{"formula": "AlCeGe", "sg": "I41md", "case": "+1.5% uniaxial strain parallel to [100]", "xc": "DFT (PBEsol)", "DOS near EF (about ±0.2 eV) [states/eV per atom]": 2.189, "spin polarisation near the Fermi level [%]": 77.69, "maximum site-projected spin moment [μB]": 0.702, "energy difference ΔE with respect to the unstrained lattice [meV/atom]": 1.176, "uniaxial stress (tension positive) [GPa]": 1.183}
{"formula": "Al2Pt", "sg": "I4/mcm", "xc": "PET-OMat-S (machine-learned potential)", "bulk modulus B [GPa]": 138}
{"formula": "MoWO4", "case": "2D form", "xc": "DFT (PBEsol)", "VBM depth below vacuum [eV]": 6.54}
{"formula": "Sn3CdPb2Te6", "sg": "P4/mmm", "case": "-0.5% uniaxial strain parallel to [110]", "xc": "HSE06 hybrid DFT", "theoretical band gap Eg [eV]": 0.00}
{"formula": "InGa2ScN4", "sg": "P-42m", "case": "-2% uniaxial strain along [100]", "xc": "DFT (PBEsol)", "c-axis length [Å]": 4.829, "ρ [g/cm3]": 5.686, "⟨dNN⟩ [Å]": 2.003, "minimum first-shell distance around N [Å]": 1.968, "largest N–ligand distance in the first coordination shell [Å]": 2.140, "average lateral strain [%]": 0.790}
{"formula": "PbHg3SeTe3", "sg": "P4/mmm", "case": "at 4.5 GPa", "xc": "PET-OMAD-S (machine-learned potential)", "V/N [Å^3/atom]": 25.7}
{"formula": "B2 CsCl", "case": "-1.5% biaxial strain parallel to (001)", "xc": "DFT (PBE)", "relative permittivity εr (electronic contribution, averaged over directions)": 2.788, "zero-frequency electronic refractive index (directional average)": 1.670, "birefringence (ne − no)": 0.004, "measured": "unstrained CsCl (Pm-3m): electronic permittivity 2.67; unstrained CsCl (cubic, Pm-3m): refractive index 1.712 (single crystal, at 300 nm, 298 K)"}
{"formula": "Pb4AuAg", "sg": "I422", "xc": "DFT (PBEsol)", "V/N [Å^3/atom]": 25.4}
{"formula": "AlGaIn2P4", "sg": "Pmm2", "xc": "MACE-MPA-0 (machine-learned potential)", "remark": "without LO-TO splitting", "highest Γ-point phonon frequency [cm^-1]": 394}
{"formula": "HfWCr2N4", "sg": "P3m1", "xc": "MACE-MPA-0 (machine-learned potential)", "remark": "without LO-TO splitting", "highest Γ-point phonon frequency [cm^-1]": 536}
{"formula": "Re2Cd2O7", "sg": "Fd-3m", "xc": "r2SCAN meta-GGA", "net magnetization [Bohr magnetons per atom]": 0.36}
{"formula": "V2PbP4O14", "sg": "P-1", "xc": "PBE+U", "net magnetization [Bohr magnetons per atom]": 0.19}
{"formula": "hexagonal BN", "xc": "HSE06@PBE", "theoretical lowest direct bandgap [eV]": 4.820, "measured": "BN (hexagonal (layered), P63/mmc): smallest direct gap 6.42 eV (film, 300 K, photocurrent excitation spectroscopy)"}
{"formula": "Mn3KCs2F9", "sg": "R3m", "xc": "PBE+U", "maximum site-projected spin moment [μB]": 4.660}
{"formula": "Al4N3P", "sg": "P3m1", "xc": "DFT-LDA", "theoretical band gap Eg [eV]": 0.00}
{"formula": "Zr2HfN3", "sg": "C2/m", "case": "shear strain of +6.75% between the [100] and [010] directions", "xc": "optB88-vdW", "theoretical band gap Eg [eV]": 0.00}
{"formula": "W4S7Se", "sg": "P3m1", "case": "shear strain of +5.4% between the [1-100] and [0001] directions", "xc": "PBE+D3(BJ)", "mh* (harmonic average over directions) [m0]": 0.813, "energy difference ΔE with respect to the unstrained lattice [meV/atom]": 3.225, "σ_shear [GPa]": 0.927}
{"formula": "Ba2RuTaO6", "sg": "P4/mmm", "xc": "WC", "net magnetization [Bohr magnetons per atom]": 0.10}
{"formula": "Mg2NaKAs2", "sg": "P4mm", "xc": "PET-OMAD-S (machine-learned potential)", "formation enthalpy [eV/atom]": -0.65}
{"formula": "defect chalcopyrite Ga2HgS4", "xc": "r2SCAN+rVV10", "V/N [Å^3/atom]": 22.4, "measured": "volume 22.21 Å³/atom (diffraction)"}
{"formula": "rock-salt VC", "xc": "optB86b-vdW", "V/N [Å^3/atom]": 8.9, "measured": "volume 9.14 Å³/atom (diffraction)"}
{"formula": "NaCl-type TbSe", "xc": "DFT (PBEsol)", "net magnetization [Bohr magnetons per atom]": 2.81}
{"formula": "WVSeTe3", "sg": "P3m1", "xc": "DFT (PBE)", "remark": "doubtful: it includes the strain energy of another functional's geometry", "formation enthalpy [eV/atom]": -0.29}
{"formula": "Ti2ZrBa3O9", "sg": "P4mm", "xc": "DFT (PBE)", "remark": "doubtful: it includes the strain energy of another functional's geometry", "formation enthalpy [eV/atom]": -3.13}
{"formula": "Ge", "xc": "DFT-LDA", "bulk modulus B [GPa]": 73, "measured": "bulk modulus 77 GPa (diamond cubic)"}
{"formula": "NiTiGeSi", "sg": "Pm", "case": "+2% uniaxial strain parallel to [100]", "xc": "TPSS", "theoretical band gap Eg [eV]": 0.00}
{"formula": "Ni2Pt3Fe5", "sg": "P4/mmm", "case": "at p = 10 GPa", "xc": "DFT (PBEsol)", "V/N [Å^3/atom]": 11.9}
{"formula": "NiAs-type CuSn", "xc": "DFT (PBEsol)", "V/N [Å^3/atom]": 18.3, "measured": "volume 19.33 Å³/atom (diffraction)"}
{"formula": "tetragonal TiCaO3", "sg": "I4/mcm", "case": "-2% uniaxial strain parallel to [110]", "xc": "rigid-ion Morse (force field)", "energy difference ΔE with respect to the unstrained lattice [meV/atom]": 3.223, "uniaxial stress (tension positive) [GPa]": -4.671}
{"formula": "In2ClBr", "case": "2D form", "xc": "DFT (PBEsol)", "electron band mass [m0]": 0.30}
{"formula": "layered alpha-AlLiO2", "case": "+1% biaxial strain parallel to (0001)", "xc": "PBE+D3", "relative permittivity εr (electronic contribution, averaged over directions)": 3.106}
{"formula": "CdZnTe2", "sg": "P3m1", "case": "-0.75% uniaxial strain parallel to [11-20]", "xc": "bond-order (force field)", "energy difference ΔE with respect to the unstrained lattice [meV/atom]": 0.002, "uniaxial stress (tension positive) [GPa]": -0.185}